Simulation summary

According to DFT-PBE, Cu$_2$CaO$_2$ [I4$_1$/amd] (-0.8% uniaxial strain along [110]) has a strain energy of 0.367 meV atom⁻¹.
At the DFT (r2SCAN) level, VTaNbC3 [P3m1] shows a density of states N(E) averaged over approximately E$_F$ ± 0.4 eV of 0.423 states/eV per atom.
At the DFT (LDA) level, AlAg$_2$Li [Pm-3m] (remark: doubtful) shows a density of states N(E) averaged over approximately E$_F$ ± 0.4 eV of 0.297 states/eV per atom.
According to DFT-PBEsol, CrAgSeTe [R3m] has a lattice parameter a of 4.303 Å, a unit cell dimension c of 19.57 Å, a ρ of 5.817 g/cm³, an avg. NN distance r$_{NN}$ of 2.450 Å, a shortest Te–X distance (X in the first shell) of 2.630 Å and a distance from Te to its farthest first-shell neighbor of 2.780 Å.
At the TPSS level, W$_3$Ta$_2$N$_5$ [P-6m2] (+2.4% biaxial strain in the (0001) plane, other dimensions held) shows a density of states N(E) averaged over approximately E$_F$ ± 0.2 eV of 0.393 states/eV per atom.
According to DFT-PBEsol, Sn$_2$CuAg$_2$Ni$_3$ [Pmm2] (+1% biaxial strain in the (001) plane) has a V/N of 14.5 Å3/atom.
According to rev-vdW-DF2, Cu3Au-type Zn$_3$Ti has a V/N of 14.8 Å3/atom. Measurements on it find a volume of 15.20 Å³/atom (diffraction).
According to DFT-PBEsol, Pb$_2$SSe [Imma] has a ρ of 8.056 g/cm³, an avg. NN distance r$_{NN}$ of 2.983 Å, a lattice parameter a of 8.492 Å, a unit cell dimension b of 12.01 Å and a unit cell dimension c of 8.493 Å.
According to MACE-MPA-0 (machine-learned potential), TiP [Fm-3m] (started as rocksalt) has a V/N of 15.0 Å3/atom.
According to DFT-PBEsol, PdPtF$_8$ [C2] (+1% uniaxial strain along [100], other dimensions held) (remark: doubtful: the k-points may have missed a band edge, or a crossing of bands) has a CBM effective mass of 3.40 m₀.
According to DFT-PBE, FeTe [Cmcm] has a theoretical bandgap energy of 0.00 eV.
At the BLYP level, Cs2AgSbCl6 double perovskite [Fm-3m] (+1.8% shear strain between [110] and [001]) shows a strain energy of 0.291 meV atom⁻¹ and a shear stress τ of 0.132 GPa.
According to PET-MAD-S 1.6 (machine-learned potential), TaZrSi$_2$ [Pmmm] has a bulk elastic modulus of 128 GPa.
According to DFT-PBEsol, Ti2Ni2AlSb [R3m] (+1.6% biaxial strain in the (0001) plane, other dimensions held) (remark: doubtful) has a directionally averaged hole effective mass (harmonic mean) of 0.898 m₀.
According to DFT-PBE, Nb5Si3 [I4/mcm] has an E$_{form}$ of -0.69 eV/atom. When it is measured, the formation enthalpy is -451.9 kJ/mol (tetragonal, 298 K).
At the r²SCANh level, BeTeO$_4$ [I-4] shows a theoretical direct band gap of 4.668 eV.